* MgCdSi2As4 (space group I-4): r2SCAN+D3(BJ) harmonic average of the effective mass of holes over crystal directions 0.250 m_0
* TiMoN2 (11-20) (space group P-6m2, No. 187), 8.6 Å thick: LDA E_surf 2.6 J m⁻²
* C15 NbCo2 (space group Fd-3m, No. 227), Nb_Co^{0} defect, 24 atoms per supercell: PBEsol density of states N(E) averaged over approximately EF ± 0.4 eV 1.438 states/eV per atom, largest single-site spin moment (m_max) 0.005 μB
* In3AlGa2S2Se4 (space group Cm, No. 8): PBEsol+D3(BJ) (remark: doubtful: it includes the strain energy of another functional's geometry) formation energy referenced to the Cm phases of In3Ga3S2Se4 and In3Al3S2Se4 4.598 meV/atom
* HfPtSe4 (space group C2/m, No. 12), ultrathin sheet, 2L: PBE+D3(BJ) calculated energy band gap 0.4 eV
* zinc-blende InSb (space group F-43m), (110) surface, 9.4 Å film: PBEsol (remark: doubtful: it includes the strain energy of another functional's geometry) E_surf 0.5 J m⁻²
* CoSi2 (space group I4/mmm, No. 139), Ge_Si defect, +1% biaxial strain in the (001) plane, 1/16 doping: PBE (remark: doubtful: it includes the strain energy of another functional's geometry) energy of substitution 0.7 eV
* Ge7Si3 (space group Cm), neutral Ge vacancy (site 7 of 7), 30-atom cell, Ge-rich: PBE (remark: doubtful) formation energy E_f 2.1 eV
* In2Bi (space group P6_3/mmc, No. 194), V_Bi^{0} defect, 36 atoms per supercell: PBEsol average outward movement of the atoms coordinating the defect site -0.060 angstrom, maximum atomic displacement in the host lattice 0.223 angstrom
* VMoC2 (space group R-3m, No. 166): PBEsol density of states N(E) averaged over approximately EF ± 0.2 eV 0.543 states/eV per atom, mean magnitude of the group velocity on the Fermi surface 5.295 10⁵ m/s
* B1 SrS: PBE atomic volume 28 Å3/atom [experiment: volume = 27.26 Å³/atom (diffraction)]
* WS2 (space group P6_3/mmc, No. 194), Cl_S defect, 1 in every 16 substituted: PBE+D3(BJ) calculated largest energy gap near the Fermi level 0.593 eV, calculated highest occupied to lowest unoccupied eigenvalue gap 0.000 eV [experiment: undoped WS2 (P63/mmc): band gap = 1.35 eV (indirect, bulk)]
* rutile-type ZrO2 (001), 6.5 Å thick: HSE06@PBE calculated energy band gap 5.9 eV [experiment: bulk ZrO2 (P21/c): band gap = 5.5 eV]
* In5GaTeSe5, sheet: SevenNet-0 (machine-learned potential) ΔE_mix vs. isostructural 2D In5GaSe6 and 2D In5GaTe6 2.226 meV/atom
* ScSb3Se2Te4, sheet: PBEsol (remark: doubtful) VBM depth below vacuum 4.9 eV
* hexagonal La2O3 (space group P-3m1, No. 164), V_O^{0} defect (4-fold site), O-rich case, periodic cell with 30 atoms: PBEsol formation energy E_f 6.7 eV
* BC8 Si: r2SCAN+rVV10 calculated energy band gap 0.0 eV [experiment: band gap = 0.03 eV (BC8, direct)]
* LiF (space group I4/mmm), under +0.5% of biaxial strain in the (001) plane: PBE+D4 calculated highest occupied to lowest unoccupied eigenvalue gap 0.000 eV
* BaPtSi3 (space group I4mm): r²SCAN density of states N(E) averaged over approximately EF ± 0.4 eV 0.310 states/eV per atom
* RuIr (space group P-6m2, No. 187), Fe_Ru defect, doped with 5.56% iron: PBEsol cell parameter a 2.705 angstrom, length of lattice vector c 4.310 angstrom, average distance from the impurity site to the 12 nearest atoms 2.676 angstrom, change in cell volume per atom -0.368 %
* Bi4Te3Se3, Te_Se^{0} defect (3-fold site) in a sheet, 20 atoms per supercell: PBE geometric thickness (center to center of the outermost atoms) 7.571 angstrom, average outward movement of the atoms coordinating the defect site 0.020 angstrom, maximum atomic displacement in the host lattice 0.032 angstrom
* Fe2SSe (space group P4mm), sheet, 4 layers: LDA (remark: doubtful) WF 5.1 eV
* HfZrO4 (space group C2/m, No. 12), V_O^{0} defect (next to 3 Zr), 36 atoms per supercell: HSE06 calculated largest energy gap near the Fermi level 3.693 eV, calculated highest occupied to lowest unoccupied eigenvalue gap 2.051 eV
* Na2CdSnTe4 (100) (space group I-42m, No. 121), 8.2 Å thick: LDA electron affinity 4.6 eV
* FeNiB2 (space group Amm2): PET-OMat-S (machine-learned potential) atomic volume 8 Å3/atom
* Cr, thin film exposing the (001) face, roughly 10 Å in thickness, outermost Cr sites occupied by Fe: PBEsol (remark: doubtful) density of states N(E) averaged over approximately EF ± 0.2 eV 1.029 states/eV per atom, spin polarisation of the electronic states near the Fermi level -20.27 %, largest single-site spin moment (m_max) 1.931 μB
* W2S3Se (space group P3m1, No. 156), S_W^{0} defect (next to 6 S), 24-site supercell, all Δμ = 0 relative to the elemental phases: PET-OMat-S+D3(BJ) (machine-learned potential) formation energy E_f 5.9 eV
* Nb2CN (space group P-3m1), (10-10) surface, 10.4 Å film: LDA (remark: doubtful: it includes the strain energy of another functional's geometry) E_surf 2.8 J m⁻²
* K2CdSiSe4 (100) (space group I-4, No. 82), 11.3 Å thick: PBE E_surf 0.2 J m⁻²
* Na2SrCdSb2 (space group Pmc2_1, No. 26), V_Sb^{0} defect (next to 2 Cd, 6 Na and 1 Sr), 24 atoms per supercell: LDA (remark: doubtful) net spin magnetisation per cell 0.265 μB, largest single-site spin moment (m_max) 0.047 μB
* LiZnSb (11-20) (space group P6_3mc, No. 186), 6.5 Å thick: HSE06@PBE VBM depth below vacuum 4.7 eV
* HfGeO4 (100) (space group I-4m2, No. 119), 5.7 Å thick: HSE06@PBE calculated Eg (direct) 4.436 eV